crystal  symmetry  case  theory  cell volume per atom [Å³ per atom]  observed
monoclinic GeTeS4  C2  -  r2SCAN+rVV10  25.6  -
rhombohedral SbAs  R-3m  -  DFT (r2SCAN)  27.1  -
Ba2SmOsO6  Fm-3m  -  DFT (r2SCAN)  15.2  -
tetragonal Ti5NiN  P4/mmm  -  DFT (r2SCAN)  13.9  -
orthorhombic ScGa  Cmcm  -  revTPSS  19.5  volume = 19.98 Å³/atom (diffraction)
monoclinic CrFe5C3  P2/m  -  DFT-PBEsol  9.2  -
orthorhombic Ni2Pd4In  Cmmm  -  DFT-PBEsol  14.0  -
Fe4GeO8  P-6m2  -  r2SCAN+U  19.1  -
GaRuO3  C2/m  -  DFT (r2SCAN)  11.0  -
cubic Ba8Mn3Os4WO24  Pm-3m  -  r2SCAN+U  13.5  -
monoclinic Ca2TcSiO6  P21/c  -  hybrid DFT (HSE06)  10.3  -
hexagonal BaFe4O7  P63/m  -  r2SCAN+U  13.3  volume = 13.27 Å³/atom (diffraction)
monoclinic PtVO2  Pm  -  r2SCAN+U  12.0  -
monoclinic Sb2SiS5  C2  -  r2SCAN+rVV10  28.4  -
orthorhombic Mg3PtO5  Pmn21  without spin polarization  DFT (r2SCAN)  9.9  -
monoclinic NbFe2Au7  C2/m  -  DFT (r2SCAN)  16.6  -
orthorhombic NiO2  Pnnm  -  DFT (r2SCAN)  8.5  -
Sc2Te2Se  Fdd2  -  r2SCAN+rVV10  27.8  -
rhombohedral Cs3CI2  R-3c  -  DFT (r2SCAN)  50.8  -
CuCoAuSe3  P3m1  -  r2SCAN+rVV10  19.4  -
PtAg  P63/mmc  -  DFT (r2SCAN)  16.0  -
Zn2HfGeO6  R3  -  DFT (r2SCAN)  10.7  -
monoclinic Ta3Ir3Bi2  Cm  -  r2SCAN+rVV10  20.8  -
tetragonal LaVMn2  P4/nmm  -  DFT (r2SCAN)  19.8  -